First-principles data

Measurements on ZrAl (Cmcm) find a density of 5.02 g/cm³ (X-ray density, Guinier X-ray diffraction).
Task: estimate the r²SCAN result for CrB-type ZrAl (#63).
Answer: mass per unit volume 5.00 g/cm³, ΔE vs. competing phases 22 meV atom⁻¹, cohesive energy per atom 5.16 eV/atom and electronic density of states at the Fermi level N(E_F) 0.58 per eV per atom

Q: What does r2SCAN+U give for Sr2CoTeO6 (P21/c)?
A: The shear modulus is 57 GPa and the Young's modulus of elasticity is 151 GPa.

Q: What does a hydrogen-like model (on r2SCAN+rVV10's band mass) give for nitrogen at an interstitial site in beta-arsenic telluride (#166) (remark: a hydrogen-like estimate)?
A: The acceptor level above the VBM is 0.00 eV and the distance of the deepest charge transition level from the closer band edge is 0.00 eV.

Q: What does r2SCAN+rVV10 give for KAuGa3 (#107)?
A: The cell volume per atom is 21 Å³ per atom.

Q: What does r²SCAN give for the (112) surface of TiBe8Sn7As16 (I-4)?
A: The E_surf is 0.9 J m⁻².

Task: estimate the the study of doping limits (r2SCAN+rVV10, against HSE06's band edges) result for BiP5 (#2).
Answer: p-type pinning energy relative to the VBM -1.17 eV

Task: estimate the r2SCAN+rVV10 result for Sc3InN2 (#194).
Answer: mass per unit volume 5.12 g/cm³, ΔE vs. competing phases 7 meV atom⁻¹, cohesive energy per atom 5.84 eV/atom and electronic density of states at the Fermi level N(E_F) 0.34 per eV per atom

Q: What does r2SCAN+U give for a neutral vacancy on the oxygen sublattice in ZnNiW2O8 (#13) (O-rich)?
A: The E_f is 5.2 eV.

Task: estimate the G₀W₀@r2SCAN, before the exciton result for LiAlSi (F-43m).
Answer: computed G0W0 band gap without excitonic effects 0.66 eV

Task: estimate the r²SCAN result for the (10-1) surface of Co2VSe3 (P21/m).
Answer: r²SCAN adsorption energy of H2O -0.10 eV, r²SCAN adsorption energy of NH3 -0.07 eV and r2SCAN adsorption energy difference (H2O minus NH3) -0.027 eV

Q: What does HSE give for Mg3ZnTe4 (P-43m)?
A: The computed smallest direct band-gap energy E_g,dir is 2.82 eV.

Task: estimate the r²SCAN result for Hf2Pd3Zn (#12).
Answer: formation energy per atom -0.7 eV/atom

Q: What does r2SCAN+rVV10 give for Hg2BeTe3 (#36)?
A: The formation energy per atom is -0.2 eV/atom.

Task: estimate the r2SCAN+rVV10 result for Na2Zn2Se3 (C2/c).
Answer: cell volume per atom 23 Å³ per atom

Task: estimate the r2SCAN+U result for brannerite-type cobalt metavanadate.
Answer: computed energy gap 2.4 eV

In experiments on Bi2O2Se (I4/mmm), the ionisation energy is 5.1 eV (n-type, valence band level).
Q: What does r²SCAN give for the (101) surface of Bi2O2Se (I4/mmm)?
A: The ionization potential is 4.7 eV.

Q: What does an optimally tuned hybrid (PBE-based) give for ZrCuSiAs-type LaZnAsO?
A: The tuned fraction of short-range exact exchange is 23.6 % and the spread of the WF selected for tuning is 3.59 Å².

Q: What does r²SCAN give for Hf2AuAl3 (#166)?
A: The shear modulus is 95 GPa and the Young's modulus of elasticity is 233 GPa.

In experiments on MgIn2S4 (spinel, Fd-3m), the density is 4.132 g/cm³ (X-ray density).
Q: What does r2SCAN+rVV10 give for MgIn2S4 (magnesium indium sulfide) (#91)?
A: The mass per unit volume is 4.12 g/cm³, the ΔE vs. competing phases is -6 meV atom⁻¹ and the cohesive energy per atom is 3.83 eV/atom.

Task: estimate the r²SCAN result for a (0001)-oriented surface of Ca9Ge5 (#176) (remark: on (0001), C next to Ca, H to Ca and Ge).
Answer: energy barrier for CH4 dissociation from the molecularly adsorbed state (r²SCAN) 0.98 eV, E_a(CH4(g) dissociative adsorption, r2SCAN) 0.839 eV and r2SCAN saddle-point energy for CH4 dissociation 0.84 eV

Q: What does r2SCAN+rVV10 give for a (01-12)-oriented surface of Co3Ga2Ge2 (#166) (no spin)?
A: The vacuum work function is 4.7 eV.

Q: What does r²SCAN give for TiReB (#189)?
A: The formation energy per atom is -0.6 eV/atom.

Q: What does r2SCANh give for Y7TiNb8O32 (#5)?
A: The mass per unit volume is 5.56 g/cm³ and the ΔE vs. competing phases is 19 meV atom⁻¹.

Q: What does r2SCAN+U give for LiMn4O8 (#8)?
A: The bulk modulus K is 119 GPa.

In the lab, MnFeAs (P-62m) shows a volume of 13.38 Å³/atom (diffraction).
Task: estimate the r²SCAN result for MnFeAs (#189).
Answer: cell volume per atom 14 Å³ per atom

Q: What does G0W0 with spin-orbit coupling give for PdSnSe3 (C2/m)?
A: The computed energy gap is 1.5 eV.

Q: What does r²SCAN give for Th4N3 (I4/mmm)?
A: The mass per unit volume is 11.83 g/cm³, the ΔE vs. competing phases is 70 meV atom⁻¹, the cohesive energy per atom is 6.84 eV/atom and the electronic density of states at the Fermi level N(E_F) is 0.73 per eV per atom.

Task: estimate the r²SCAN result for ZrTiPd (#129) (slab: large) (remark: −1.22 eV and −1.05 eV on other faces).
Answer: r²SCAN adsorption energy of H -0.95 eV

In experiments on La2CuO4 (Cmce), the shear modulus is 62.92 GPa (ceramic, corrected to zero porosity) and the Young's modulus is 152 GPa (ceramic, corrected to zero porosity).
Task: estimate the r2SCAN+rVV10 result for T′-La2CuO4 (I4/mmm).
Answer: shear modulus 67 GPa and Young's modulus of elasticity 174 GPa

Task: estimate the PBE0 result for NiTi8Sn7F48 (#225).
Answer: cell volume per atom 19 Å³ per atom

Task: estimate the r2SCAN+rVV10 result for HgInPSe (#31).
Answer: bulk modulus K 57 GPa

Q: What does r2SCAN+rVV10 give for a (31-1)-oriented surface of B4C (boron carbide) (#8) (remark: may be polar)?
A: The E_surf is 3.5 J m⁻².